Ni4P2O9 in No. 62 was studied in MACE-MPA-0 (machine-learned potential) (remark: without LO-TO splitting), where its top zone-centre optical mode equals 1160 cm⁻¹.
Mn4AgC2As in No. 187 was studied in PBEsol (remark: without LO-TO splitting), where its top zone-centre optical mode equals 640 cm⁻¹.
Within PET-OMat-S (machine-learned potential), Cs2CrClBr5 in I4mm (remark: without LO-TO splitting) is found to have a top zone-centre optical mode of 283 cm⁻¹.
Within SevenNet-0 (machine-learned potential), Ba6Cu5O15 in No. 155 (remark: without LO-TO splitting) is found to have a top zone-centre optical mode of 532 cm⁻¹.
Within Stillinger-Weber (force field), Cd5Zn2Se3Te4 in No. 160 (remark: without LO-TO splitting) is found to have a top zone-centre optical mode of 292 cm⁻¹.
Within SevenNet-l3i5+D3(BJ) (machine-learned potential), SiCl2F3I in No. 64 (remark: doubtful: it relaxed to a cell whose proportions differ from the given one's by over 8%; without LO-TO splitting) is found to have a top zone-centre optical mode of 975 cm⁻¹.
NbMoB2 in No. 38 was studied in MACE-MPA-0 (machine-learned potential) (remark: without LO-TO splitting), where its top zone-centre optical mode equals 623 cm⁻¹.
Mn2Fe5Co in No. 156 was studied in SevenNet-l3i5 (machine-learned potential) (remark: without LO-TO splitting), where its top zone-centre optical mode equals 364 cm⁻¹.
Within rVV10, urea (CH4N2O) in No. 113 (external pressure of 4 GPa) (remark: without LO-TO splitting) is found to have a top zone-centre optical mode of 3471 cm⁻¹. Measurements on CH4N2O (P-421m) find a highest zone-centre phonon of 3453 cm⁻¹ (film, FTIR transmission).
high-temperature La2WO6 (-0.75% isotropic strain within the (001) plane) was studied in r2SCAN (remark: without LO-TO splitting), where its top zone-centre optical mode equals 892 cm⁻¹.
Within rVV10, C4H8N10O8 in P-1 (at 3 GPa) (remark: without LO-TO splitting) is found to have a top zone-centre optical mode of 3358 cm⁻¹.
Ca2AuP in No. 160 was studied in PET-OMat-S (machine-learned potential) (remark: without LO-TO splitting), where its top zone-centre optical mode equals 248 cm⁻¹.
MnFe2PdPt2 in P4mm was studied in MACE-MPA-0 (machine-learned potential) (remark: not the ground state; without LO-TO splitting), where its top zone-centre optical mode equals 232 cm⁻¹.
Within MACE-MPA-0 (machine-learned potential), HfV2C2 in No. 166 (remark: without LO-TO splitting) is found to have a top zone-centre optical mode of 530 cm⁻¹.
Within MACE-MPA-0 (machine-learned potential), Cd4SnTe5 in No. 139 (remark: without LO-TO splitting) is found to have a top zone-centre optical mode of 99 cm⁻¹.
Within PBEsol, TiBi2AlO6 in No. 146 (remark: without LO-TO splitting) is found to have a top zone-centre optical mode of 704 cm⁻¹.
Within MACE-MPA-0 (machine-learned potential), TaCrIr6 in No. 123 (remark: without LO-TO splitting) is found to have a top zone-centre optical mode of 216 cm⁻¹.
Within EAM (force field), nickel trialuminide in No. 47 (-1.6% isotropic strain within the (001) plane) (remark: without LO-TO splitting) is found to have a top zone-centre optical mode of 355 cm⁻¹.
UCo2Ge2 in No. 139 (+0.8% isotropic strain within the (001) plane) was studied in PBEsol (remark: without LO-TO splitting), where its top zone-centre optical mode equals 303 cm⁻¹.
Au3TeO3F3 in R3 was studied in SevenNet-0 (machine-learned potential) (remark: doubtful: it relaxed to a cell whose proportions differ from the given one's by over 8%; without LO-TO splitting), where its top zone-centre optical mode equals 484 cm⁻¹.
Within PET-OMat-S (machine-learned potential), Ta3W2CN4 in P3m1 (remark: without LO-TO splitting) is found to have a top zone-centre optical mode of 704 cm⁻¹.
CoNiInSb in No. 51 was studied in MACE-MPA-0 (machine-learned potential) (remark: without LO-TO splitting), where its top zone-centre optical mode equals 228 cm⁻¹.
TaV6 in No. 139 was studied in PET-MAD-S 1.6 (machine-learned potential) (remark: without LO-TO splitting), where its top zone-centre optical mode equals 243 cm⁻¹.
Co3Cu in P-6m2 was studied in PET-OMat-S (machine-learned potential) (remark: without LO-TO splitting), where its top zone-centre optical mode equals 277 cm⁻¹.